Simulation summary

Compound  Space group  experimental value  Method  Calculated VBM–CBM gap [eV]
V  Im-3m  band gap = 0 eV (a metal, no gap)  HISS  0.00
KAgCdS₂ (potassium silver cadmium sulfide)  No. 13  KAgCdS2 (alloy, P-3m1): band gap = 1.92 eV (diffuse reflectance)  DD-RSH-CAM  3.68
Hf₄CuGaC₂ (hafnium copper gallium carbide)  No. 187  -  HSE12  0.00
SiBiSe₃  No. 148  -  rVV10  0.43